DFT results

Formula & Space group & Case & Functional & Remark & Mean atomic volume [A^3/atom] & experimental value \\
\hline
HfPtS4 & P3m1, #156 & - & r2SCAN+rVV10 & - & 21.0 & - \\
Co3BN3 & P4/mmm, #123 & - & SevenNet-0 (machine-learned potential) & not the ground state & 9.4 & - \\
RuO2 & P4_2/mnm, #136 & -1% uniaxial strain parallel to [001] & optB88-vdW & - & 10.7 & unstrained RuO2 (P42/mnm): volume = 10.46 Å³/atom (diffraction) \\
CuO2 & Fd-3m & - & GGA-PBE & - & 11.9 & CuO2 (Fmmm): volume = 18.93 Å³/atom (diffraction) \\
skutterudite NaCo4Sb12 & - & - & GGA-PBEsol & - & 21.8 & - \\
Ge2Sn & P-3m1 & - & GFN1-xTB (tight binding) & - & 27.1 & - \\
Ga3Al2Sb5 & R3m, #160 & +3% uniaxial strain parallel to [1-100] & GGA-PBEsol & - & 29.3 & - \\
SnO & Pmn2_1, #31 & - & LDA & - & 17.7 & SnO (P4/nmm): volume = 17.46 Å³/atom (diffraction) \\
Hf2Ni2Sn & P4_2/mnm, #136 & - & GGA-PBE & - & 16.9 & - \\
Ta3Ni2Zn & Fd-3m, #227 & - & GGA-PBE & - & 14.9 & - \\
Na6PBi & P-6m2 & +2.25% biaxial strain in the (0001) plane & PET-OMAD-S (machine-learned potential) & - & 28.0 & - \\
NiCu4Zn5 & P4/mmm, #123 & -0.8% (001) biaxial strain & GGA-PBE & - & 12.9 & - \\
ZrTiO4 & P2/c, #13 & - & r²SCAN & - & 12.9 & - \\
GeTiO3 & Pm-3m, #221 & - & GGA-PBEsol & - & 11.3 & - \\
Ba2HfZrO6 & P4/mmm, #123 & +1.5% uniaxial strain parallel to [001] & GGA-PBE & - & 15.2 & - \\
RuAgCu & Imm2, #44 & pressure: 3 GPa & GGA-PBEsol & - & 13.7 & - \\
Si2GeSn & P3m1, #156 & -1% (0001) biaxial strain & GFN1-xTB (tight binding) & - & 24.7 & - \\
CuInSn2P4 & I-4, #82 & +1.2% uniaxial strain parallel to [001] & GGA-PBEsol & - & 23.2 & - \\
CdHgSSe & P3m1, #156 & -3% (0001) biaxial strain & GGA-PBEsol & - & 26.0 & - \\
Ag2ClBr & Imma, #74 & +3.6% (001) biaxial strain & GFN1-xTB (tight binding) & - & 23.9 & - \\
Ti4CN3 & Pmmm, #47 & pressure: 3 GPa & GGA-PBEsol & - & 9.3 & - \\
Cu2AsCl & P-6m2 & - & PBE+D3(BJ) & - & 19.6 & - \\
K3Li3Bi2 & P-6m2, #187 & - & MACE-MPA-0 (machine-learned potential) & - & 34.7 & - \\
Co6PtNi & P-6m2, #187 & +0.8% uniaxial strain parallel to [0001] & EAM (force field) & - & 11.4 & - \\
A7 Sb & - & initial structure: R-3m & LDA & - & 29.8 & volume = 30.20 Å³/atom (diffraction) \\
Pt3Cd3Ga2 & Pmm2 & +1.6% uniaxial strain along [001] & PET-OMat-S (machine-learned potential) & - & 18.8 & - \\
cubic LaAlO3 & - & pressure: 3 GPa & r2SCAN+D3(BJ) & - & 10.7 & LaAlO3 (Pm-3m) at ambient pressure: volume = 11.08 Å³/atom (diffraction) \\
VCuCl2F & C2/m & at 6 GPa & BLYP & - & 17.2 & - \\
LiBS2 & R3m, #160 & - & PET-OMAD-S (machine-learned potential) & - & 14.9 & - \\
Sc2GaAlO6 & Cm, #8 & - & GGA-PBE & - & 11.4 & - \\
Ga3PAsSb & Cm, #8 & - & MACE-MPA-0 (machine-learned potential) & - & 24.4 & - \\
Bi2ScAlO6 & P4/mmm, #123 & pressure: 3 GPa & PET-OMAD-S (machine-learned potential) & - & 11.6 & - \\